{"formula": "rhombohedral ZrGeO3", "sg": "No. 148", "xc": "AMSET (on r2SCAN's bands)", "electron mobility in the cell [cm²/Vs]": 28.0, "hole drift mobility in the PV cell [cm²/Vs]": 53.7}
{"formula": "orthorhombic TaRhGe", "sg": "No. 62", "case": "(012) slab", "xc": "r2SCAN", "electron work function [eV]": 4.44}
{"formula": "BaAl2Sb2O7", "sg": "R32", "xc": "diffusion Monte Carlo on cohesion (with LDA's fixed nodes)", "DMC cohesive energy [eV per atom]": 5.42}
{"formula": "monoclinic ordered LiTe0.5S1.5", "sg": "No. 14", "xc": "r2SCAN+rVV10", "K_0 [GPa]": 29}
{"formula": "Tl4GeS4", "sg": "Cc", "case": "(10-1) surface", "xc": "r2SCAN", "γ_surf [J m-2]": 0.12}
{"formula": "monoclinic AgZnAl", "sg": "No. 11", "xc": "r2SCAN", "mass density [g/cc]": 7.07, "formation energy with respect to competing phases [meV/atom]": 26, "cohesive energy [eV per atom]": 2.65, "total density of states (TDOS) at E_F [per eV per atom]": 0.12}
{"formula": "Rh5Ga2As", "sg": "Pbam", "xc": "r2SCAN", "cell volume per atom [A^3/atom]": 13.9}
{"formula": "monoclinic Ba10Gd2Y3Cu15O35", "sg": "No. 10", "xc": "HSE06", "computed energy gap [eV]": 0.00}
{"formula": "weberite Ca2Sb2O7", "expt.": "band gap = 3.6 eV (powder)", "xc": "HSE06", "computed energy gap [eV]": 3.78}
{"formula": "MgGeAs2", "sg": "I-42d", "case": "(102) surface", "xc": "r2SCAN", "γ_surf [J m-2]": 0.69}
{"formula": "tetragonal BaYSb", "sg": "No. 139", "case": "treated as non-magnetic", "xc": "r2SCAN", "K_0 [GPa]": 36}
{"formula": "orthorhombic LuNiSn2", "sg": "No. 63", "case": "treated as non-magnetic", "xc": "r2SCAN", "formation enthalpy [eV per atom]": -0.39}
{"formula": "rhombohedral In3Te2", "sg": "No. 166", "xc": "the RPA on formation and cohesion (on r2SCAN's orbitals)", "RPA atomization energy per atom [eV per atom]": 2.67}
{"formula": "antifluorite Li2O", "expt.": "band gap = 8.0 eV", "xc": "r2SCAN+rVV10", "computed energy gap [eV]": 5.72}
{"formula": "ScTi3N4", "sg": "C2/m", "xc": "r2SCAN", "formation enthalpy [eV per atom]": -1.97}
{"formula": "CaFe2O4-type NaMn2O4", "xc": "r2SCAN", "mass density [g/cc]": 4.66, "formation energy with respect to competing phases [meV/atom]": -22, "cohesive energy [eV per atom]": 4.78}
{"formula": "Mg2Al2Te2Se3", "sg": "P-3m1", "xc": "r2SCAN", "formation enthalpy [eV per atom]": -1.05}
{"formula": "SbAs", "sg": "R3m", "expt.": "SbAs (R-3m): volume = 25.35 Å³/atom (diffraction)", "xc": "rev-vdW-DF2", "cell volume per atom [A^3/atom]": 26.3}
{"formula": "rhombohedral Ba2Sr(PO4)2", "sg": "No. 166", "xc": "AFQMC on cohesion (with the RPA's size correction)", "AFQMC cohesive energy [eV per atom]": 5.82, "fraction of the cohesive energy due to electron correlation [%]": 34}
{"formula": "BaRh2Ge2", "sg": "I4/mmm", "xc": "revTPSS", "formation enthalpy [eV per atom]": -0.75}
{"formula": "trigonal CuScSeS", "sg": "No. 156", "xc": "HSE06", "computed smallest direct gap [eV]": 2.33}
{"formula": "Ti4MoCo", "sg": "Cmmm", "xc": "r2SCAN", "modulus of rigidity (G) [GPa]": 60, "Young modulus [GPa]": 157}
{"formula": "Sc3CO2", "sg": "Immm", "xc": "r2SCAN", "mass density [g/cc]": 4.28, "formation energy with respect to competing phases [meV/atom]": -47, "cohesive energy [eV per atom]": 6.79, "total density of states (TDOS) at E_F [per eV per atom]": 0.22}
{"formula": "tetragonal NaLaNb2O7", "sg": "No. 119", "xc": "HSE06", "computed energy gap [eV]": 3.07}
{"formula": "trigonal Ti2Mn4Al3", "sg": "No. 164", "xc": "r2SCAN with spin-orbit coupling in second variation", "r2SCAN orbital moment on the atom with the largest magnetic moment [μ_B]": 0.007}
{"formula": "orthorhombic Ba4Sn3O10", "sg": "No. 64", "xc": "r2SCANh", "computed energy gap [eV]": 4.63}
{"formula": "hexagonal V2OsC", "sg": "No. 194", "xc": "r2SCAN", "K_0 [GPa]": 305}
{"formula": "monoclinic Ga4SnO8", "sg": "No. 12", "xc": "r2SCAN", "formation enthalpy [eV per atom]": -2.03}
{"formula": "cubic Sc4Ir7Ge6", "sg": "No. 229", "case": "(111) slab", "xc": "r2SCAN", "γ_surf [J m-2]": 1.84}
{"formula": "monoclinic Ni2V8O15", "sg": "No. 15", "xc": "r2SCAN", "cell volume per atom [A^3/atom]": 9.8}
{"formula": "NbNi2Se3", "sg": "P21/m", "case": "(10-1) surface, no spin", "xc": "r2SCAN", "electron work function [eV]": 5.11}
{"formula": "tetragonal ordered ZnSe0.2S0.8", "sg": "No. 119", "xc": "the Wannier-Mott model (on r2SCAN's masses and permittivity)", "remark": "by the Wannier-Mott model", "lowest singlet exciton binding energy based on G0W0 quasiparticle energies [eV]": 0.0527}